Calculated properties

## Ta₇In (Cmmm, #65), pressurized to 6 GPa
r²SCAN results
lattice constant a: 6.557 Å
lattice constant b: 12.98 Å
lattice constant c: 3.367 Å
density: 16.01 g/cm³
mean distance to the nearest neighbour: 2.829 Å
shortest distance from In to its first shell of neighbours: 2.957 Å

## YPd₂Zn (Pmma, #51)
r²SCAN results
lattice constant a: 5.449 Å
lattice constant b: 4.347 Å
lattice constant c: 6.357 Å
density: 8.097 g/cm³
mean distance to the nearest neighbour: 2.616 Å
shortest distance from Pd to another atom: 2.479 Å

## B27 titanium monosilicide
r²SCAN results
lattice constant a: 6.502 Å
lattice constant b: 3.635 Å
lattice constant c: 4.988 Å
density: 4.279 g/cm³
mean distance to the nearest neighbour: 2.476 Å
shortest distance from Ti to its first shell of neighbours: 2.562 Å
lab value: a = 6.55, b = 3.64, c = 4.99 Å (published cell of synthetic TiSi, on the paper's own axes), density 4.32 g/cm³ (orthorhombic, theoretical density)

## ordered SnS₀.₅Te₀.₅ (Amm2, #38)
r2SCAN+rVV10 results
lattice constant a: 4.340 Å
lattice constant b: 4.343 Å
lattice constant c: 11.92 Å
density: 5.867 g/cm³
mean distance to the nearest neighbour: 2.730 Å
shortest distance from Sn to another atom: 2.554 Å